First-principles data

KAgTe$_{2}$ (#139)
functional: r2SCAN+rVV10
mean atomic volume: 30.7 Å3/atom

Mn2CrCl6 (C2/m)
functional: r2SCAN+U+rVV10
mean atomic volume: 21.6 Å3/atom

LaMnSi3 (I4mm)
functional: r²SCAN
mean atomic volume: 18.0 Å3/atom

MnCo$_{3}$B$_{4}$ (#25)
functional: r²SCAN
mean atomic volume: 7.9 Å3/atom

GdAgAl (#189)
functional: r²SCAN
mean atomic volume: 21.6 Å3/atom

KTaSe$_{3}$ (#186)
functional: GGA-PBE
mean atomic volume: 29.4 Å3/atom

Cr3O5 (C2/c)
functional: r²SCAN
mean atomic volume: 9.8 Å3/atom

Al$_{5}$C$_{3}$N (#166), NSP calculation
functional: r²SCAN
mean atomic volume: 11.3 Å3/atom
lab value: Al5C3N (P63mc): volume = 11.22 Å³/atom (diffraction)

Sr(SeH)Br (P63mc)
functional: r2SCAN+rVV10
mean atomic volume: 29.3 Å3/atom

ScNi$_{2}$P (#62)
functional: GGA-PBE
mean atomic volume: 13.2 Å3/atom

CsTl$_{4}$BrF$_{4}$ (#63)
functional: r2SCAN+rVV10
mean atomic volume: 25.2 Å3/atom

La$_{5}$B$_{2}$N$_{6}$ (#12)
functional: r²SCAN
mean atomic volume: 15.6 Å3/atom
lab value: volume = 15.60 Å³/atom (diffraction)

LaHg$_{2}$ (#191)
functional: GGA-PBE
mean atomic volume: 27.0 Å3/atom
lab value: volume = 25.83 Å³/atom (diffraction)

CsCd$_{4}$Sb$_{3}$ (#166)
functional: r2SCAN+rVV10
mean atomic volume: 32.6 Å3/atom

BaSrB2O5 (P-1)
functional: r²SCAN
mean atomic volume: 15.0 Å3/atom

Ta$_{2}$Ni$_{6}$B$_{7}$ (#147)
functional: GGA-PBE
mean atomic volume: 9.3 Å3/atom

Rb2Sn2O3 (Pmmn)
functional: GGA-PBE
mean atomic volume: 24.6 Å3/atom
lab value: Rb2Sn2O3 (R-3m): volume = 23.07 Å³/atom (diffraction)

Ga$_{5}$O$_{6}$ (#11)
functional: r²SCAN
mean atomic volume: 12.1 Å3/atom

stibivanite (VSb2O5) (C2/c)
functional: r2SCAN+U
mean atomic volume: 15.7 Å3/atom
lab value: volume = 14.76 Å³/atom (diffraction)

Ta3WTe2 (Pmma)
functional: r2SCAN+rVV10
mean atomic volume: 21.1 Å3/atom

CaCdO2 (R-3m)
functional: r2SCANh
mean atomic volume: 13.3 Å3/atom

MnSnO$_{4}$ (#30)
functional: r2SCAN+rVV10
mean atomic volume: 10.4 Å3/atom

NaAg$_{3}$Te$_{2}$ (#164)
functional: HSEsol
mean atomic volume: 31.2 Å3/atom

vanadium(V) oxide (#43)
functional: r²SCAN
mean atomic volume: 18.2 Å3/atom
lab value: V2O5 (Pmmn): volume = 12.91 Å³/atom (diffraction)